DFT results

Within r2SCAN+D4, TaNbO5 (Cc) is found to have a calculated minimum direct energy gap of 3.46 eV.

Within r2SCAN, Li$_{2}$Sn$_{2}$Te$_{3}$ (R$\bar{3}$m, rhombohedral) is found to have an ε$_{∞}$ of 15.27, a lowest optical phonon frequency at Γ of 16 1/cm and a highest Γ-point phonon frequency including LO–TO splitting of 322 1/cm.

Within r2SCAN+U, CsLiMoO$_{4}$ (cesium lithium molybdate) (R3, rhombohedral) is found to have a ρ$_{calc}$ of 3.59 g cm⁻³ and an energy above the convex hull of competing phases of 36 meV atom⁻¹.

Within r2SCAN, Zr$_{2}$TcOs (Fm$\bar{3}$m, cubic) is found to have a ħω_p (r²SCAN) of 6.48 eV, a ρ(300 K) for 8 nm × 8 nm wire from r2SCAN of 17.0 μΩ·cm, a ρ$_{ph}$(77 K) from Ziman's formula with r2SCAN of 0.69 μΩ·cm, a temperature coefficient of the phonon-limited resistivity at 300 K in r2SCAN of 0.37 % per K, a Drude relaxation time at 300 K of 23.6 fs and a r2SCAN electrical resistivity anisotropy ratio (max/min) of 1.

Within r2SCAN, Y$_{2}$InAl$_{3}$ (P6$_{3}$/mmc, hexagonal) is found to have a formation energy of -0.53 eV/atom.

Within r2SCAN, PbBeB$_{2}$O$_{5}$ (P2$_{1}$/c, monoclinic) is found to have a magnetization M of 0.00 μB/atom.

AlBr$_{2}$O$_{4}$(ClO$_{2}$) (P1, triclinic) was studied in r2SCAN, of the electrons alone, at long wavelengths, where its RI equals 1.663 and its birefringence equals 0.340.

Within r2SCAN+D4, LiAl(CN$_{2}$)$_{2}$ (I$\bar{4}$2d, tetragonal) is found to have a lowest optic-mode frequency ω$_{opt}$,min of 39 1/cm, a highest Γ-point phonon frequency including LO–TO splitting of 2322 1/cm, a combined spectral width of the hyperbolic regions of 347 1/cm and a lowest polar transverse optical phonon frequency ω$_{TO}$ of 216 1/cm.

Within r2SCAN+rVV10, Cs2Hg5Cd (Cmcm) is found to have a formation energy of -0.15 eV/atom.

beta-lead tellurite was studied in r2SCAN, where its ρ$_{calc}$ equals 7.36 g cm⁻³ and its atomisation energy per atom equals 3.94 eV/atom. When PbTeO3 (tetragonal) is measured, the density is 7.59 g/cm³ (calculated from X-ray cell).

Within HSE06 with spin-orbit coupling, NaLa(SO4)2·H2O (P3121) is found to have a valence-band-edge valley splitting calculated with HSE06 of 0.000 meV.

ThSi (thorium monosilicide) (Fm$\bar{3}$m, cubic) was studied in PBEsol, where its thermal pressure coefficient at 300 K (PBEsol) equals 1.70 MPa/K.

Within PBEsol, Tb2PbC (P63/mmc) is found to have a direction-averaged CLTE (PBEsol, full QHA, T = 300 K) of 9.5 10⁻⁶/K and a fraction of the positive contribution to thermal expansion canceled by modes with negative Grüneisen parameters at 300 K (PBEsol) of 0.0 %.

Within HSE06, NbI2Cl3 (P21) is found to have a calculated band gap E$_{g}$ of 2.37 eV.

RbCu3Br4 (I222) was studied in r2SCAN+rVV10 (remark: without LO-TO splitting), where its ω$_{max}$(Γ) equals 291 1/cm.

Within HSE06, Pd2InSb (Fm-3m) is found to have a magnetization M of 0.00 μB/atom.

Within HSE06+D3, HgBr (mercurous bromide) (I4/mmm, tetragonal) is found to have a calculated band gap E$_{g}$ of 2.81 eV.

Within r2SCAN, Cu$_{3}$Zr$_{5}$Te$_{12}$ (P$\bar{3}$m1, trigonal) is found to have a ρ$_{calc}$ of 6.03 g cm⁻³, an energy above the convex hull of competing phases of 24 meV atom⁻¹, an atomisation energy per atom of 4.18 eV/atom and a D(E$_{F}$) of 0.24 per eV per atom.

Within r2SCAN+rVV10, BaYCuSe$_{3}$ (Cmcm, orthorhombic) is found to have a V/N of 25.5 Å3/atom.

HgIn$_{2}$S$_{4}$ (mercury indium sulfide) (I$\bar{4}$, tetragonal) was studied in G0W0 with spin-orbit coupling, where its calculated band gap E$_{g}$ equals 2.35 eV. Measurements on HgIn2S4 (Fd-3m) find a band gap of 1.64 eV (300 K, optical transmission).

NbSe$_{2}$IBr (Cm, monoclinic) was studied in r2SCAN+rVV10, where its electron effective mass equals 1.36 m₀.

GePoO$_{4}$ (I4$_{1}$/amd, tetragonal) was studied in r2SCAN+D4, where its formation energy equals -1.48 eV/atom.

Within r2SCAN, LaAcO$_{3}$ (P3m1, trigonal) (temperature: 300) is found to have a four-phonon scattering rate of heat-carrying phonons normalized to their total rate at 300 K (Boltzmann equation, r2SCAN functional) of 12 % and a κ-weighted median phonon MFP (r2SCAN, BTE, 300 K) of 17.8 nm.

NaAuTe (P21/m) was studied in r2SCAN, where its calculated band gap E$_{g}$ equals 1.74 eV.

Within r2SCAN+rVV10 with independent particles and HSE06's gap, at long wavelengths, S3O8 (P1) (gap: HSE06, wavelength: 589, thickness: 500) is found to have a static refractive index in the independent-particle approximation of 1.64 and an independent-particle birefringence Δn in the long-wavelength limit of 0.130.

KBOF$_{2}$ (P2$_{1}$/c, monoclinic) was studied in r2SCAN+rVV10, where its low-frequency dielectric constant equals 5.0.

Within r2SCAN+rVV10, Bi$_{3}$SICl$_{2}$ (C2/m, monoclinic) is found to have a formation energy of -0.64 eV/atom.

Within r2SCAN with independent particles and HSE06's gap, where absorption reaches 1 per μm, MgCdSi$_{2}$Se$_{6}$ (C2, monoclinic) (remark: by direct transitions alone, 0.27 eV above the indirect gap) is found to have a threshold energy hν for an absorption coefficient of 1 per micron of 3.46 eV.

Within r2SCAN+rVV10, Tl$_{4}$GeS$_{4}$ (Cc, monoclinic) is found to have a V/N of 27.3 Å3/atom. As measured, it has a volume of 27.51 Å³/atom (diffraction).

Within an optimally tuned hybrid with spin-orbit coupling, Rb$_{2}$H(OH) (Cm, monoclinic) is found to have a calculated band gap E$_{g}$ of 6.53 eV.

NaSbBr$_{2}$F$_{2}$ (P$\bar{1}$, triclinic) was studied in r2SCAN, where its calculated minimum direct energy gap equals 3.58 eV.

V$_{3}$H$_{2}$ (C2/m, monoclinic) was studied in r2SCAN, where its ρ$_{calc}$ equals 5.89 g cm⁻³, its energy above the convex hull of competing phases equals 25 meV atom⁻¹, its atomisation energy per atom equals 3.94 eV/atom and its D(E$_{F}$) equals 0.52 per eV per atom.